Simulation summary

formula & space group & method & computed band gap [eV] & expt. \\
\hline
RbBaGdH$_6$ & No. 189 & r²SCAN & 3.52 & - \\
TlAlO$_2$ & No. 155 & G0W0 with spin-orbit coupling & 3.95 & - \\
Hg$_2$TaBr$_6$ & No. 2 & r²SCAN+rVV10 & 1.40 & - \\
thallium indium disulfide & No. 36 & r²SCANh & 2.80 & TlInS2 (monoclinic layered, C2/c): band gap = 2.23 eV (300 K, optical measurements) \\
Ba$_4$InNbO$_8$ & No. 129 & r²SCAN & 3.20 & - \\
cesium hexachlorotungstate(V) & No. 15 & PBE & 0.00 & - \\
Rb2LaUSe4 & P2/m & PBE & 0.00 & - \\
HfZrO4 & P-4m2 & HSE06 & 5.97 & - \\
TiCu$_4$Be & No. 187 & r²SCAN & 0.00 & - \\
RaCaI$_4$ & No. 13 & DD-RSH-CAM with spin-orbit coupling & 5.66 & - \\
radium oxide & No. 225 & r²SCAN & 2.24 & - \\
vanadyl molybdate & No. 85 & r²SCAN & 1.28 & optical gap = 0.9 eV (direct allowed extrapolation, lower of two edges, photoacoustic spectroscopy) \\
LaAl3B & I4mm & PBE & 0.00 & - \\
Fe$_2$NiSi$_2$ & No. 12 & r²SCAN & 0.00 & - \\
KMgBi & No. 129 & DD-r²SCANH with spin-orbit coupling & 0.89 & band gap = 0.02 eV (single crystal, 5.2 K, scanning tunnelling spectroscopy) \\
K$_2$TlSb & No. 194 & HSE06 & 0.00 & - \\
LiHfI4 & P-1 & HSE06 & 1.11 & - \\
simmonsite Na$_2$LiAlF$_6$ & - & r²SCAN+rVV10 & 8.65 & - \\
CsBiCl6 & R-3m & HSE06 & 1.26 & - \\
CaCrF$_5$ & No. 15 & r²SCAN+rVV10 & 2.85 & - \\
Rb$_3$Sb$_7$ & No. 148 & HSE06 & 1.24 & - \\
Rb$_2$BiTaO$_6$ & No. 225 & r²SCANh & 1.71 & - \\
In$_2$AlN$_3$ & No. 36 & r²SCAN & 1.36 & - \\
Tl$_3$POS$_3$ & No. 2 & r²SCAN & 1.87 & - \\